First-principles data

Task: estimate the PET-OMAD-S (machine-learned potential) result for tetragonal Ga<sub>6</sub>InAlN<sub>8</sub> [P-42m] (under biaxial strain of +1% in the (001) plane).
Answer: V/N 12 Å³ per atom

Task: estimate the DFT (PBEsol) result for RuFe2Pt [P4/mmm] (remark: not the ground state).
Answer: V/N 13 Å³ per atom

Q: What does PBE+D3(BJ) give for trigonal Se?
A: The V/N is 24 Å³ per atom.
Experiment gives Se (P3221) a volume of 27.26 Å³/atom (diffraction).

Q: What does DFT-LDA give for hexagonal RuWCN [P6<sub>3</sub>mc]?
A: The V/N is 10 Å³ per atom.

Q: What does GFN1-xTB (tight binding) give for monoclinic Co<sub>3</sub>NiSi<sub>4</sub> [P2<sub>1</sub>]?
A: The V/N is 12 Å³ per atom.

Q: What does r2SCAN+rVV10 give for alpha-W?
A: The V/N is 16 Å³ per atom.
As measured, it has a volume of 15.85 Å³/atom (diffraction).

Q: What does PET-MAD-S 1.6 (machine-learned potential) give for Lu4Sb3P [Pm-3m]?
A: The V/N is 26 Å³ per atom.

Q: What does DFT (PBEsol) give for CaF2 [Fm-3m] (+1% biaxial strain in the (001) plane)?
A: The V/N is 14 Å³ per atom.
Measurements on unstrained CaF2 (Fm-3m) find a volume of 13.59 Å³/atom (diffraction).

Q: What does PET-OMat-S (machine-learned potential) give for α-MoSi2 [I4/mmm] (at 16 GPa)?
A: The V/N is 13 Å³ per atom.
When MoSi2 (I4/mmm) at ambient pressure is measured, the volume is 13.42 Å³/atom (diffraction).

Task: estimate the r2SCAN meta-GGA result for orthorhombic Co<sub>2</sub>Ge [Pnma] (remark: doubtful).
Answer: V/N 11 Å³ per atom

Task: estimate the MACE-MPA-0 (machine-learned potential) result for rock-salt LiBr.
Answer: V/N 21 Å³ per atom
In experiments on it, the volume is 20.81 Å³/atom (diffraction).

Task: estimate the DFT (PBEsol) result for monoclinic Ta<sub>2</sub>I [C2/m].
Answer: V/N 20 Å³ per atom

Task: estimate the SevenNet-0 (machine-learned potential) result for orthorhombic Ba<sub>3</sub>Ti<sub>2</sub>SnO<sub>9</sub> [Cmmm].
Answer: V/N 14 Å³ per atom

Task: estimate the EAM (force field) result for CoNiAl2 [Imm2].
Answer: V/N 13 Å³ per atom

Q: What does PET-OMAD-S+D3(BJ) (machine-learned potential) give for rhombohedral Bi<sub>2</sub>Te<sub>3</sub> [R-3m]?
A: The V/N is 32 Å³ per atom.
In experiments on it, the volume is 33.87 Å³/atom (diffraction).

Q: What does PET-OMat-S (machine-learned potential) give for orthorhombic MnFe<sub>3</sub> [Pmm2]?
A: The V/N is 10 Å³ per atom.

Q: What does PET-OMAD-S+D3(BJ) (machine-learned potential) give for γ-Ge3N4 [Fd-3m]?
A: The V/N is 10 Å³ per atom.

Q: What does Stillinger-Weber (force field) give for orthorhombic CdHgS<sub>2</sub> [Ima2]?
A: The V/N is 25 Å³ per atom.

Task: estimate the r2SCAN+D3(BJ) result for monoclinic NbWMoS<sub>6</sub> [Cm] (under biaxial strain of -1.5% in the (010) plane).
Answer: V/N 18 Å³ per atom

Task: estimate the PET-OMAD-S (machine-learned potential) result for orthorhombic ZrTiSi<sub>2</sub> [Pmmn].
Answer: V/N 16 Å³ per atom

Q: What does DFT (PBE) give for Rb8GaNbO8 [C2/m]?
A: The V/N is 24 Å³ per atom.

Task: estimate the DFT (PBEsol) result for orthorhombic Hf<sub>3</sub>TiGe<sub>4</sub> [Cmmm].
Answer: V/N 19 Å³ per atom

Task: estimate the PBE+D3(BJ) result for rock-salt AlP [Fm-3m].
Answer: V/N 16 Å³ per atom

Q: What does rev-vdW-DF2 give for trigonal InB<sub>2</sub>N<sub>2</sub>Sb [P3m1]?
A: The V/N is 12 Å³ per atom.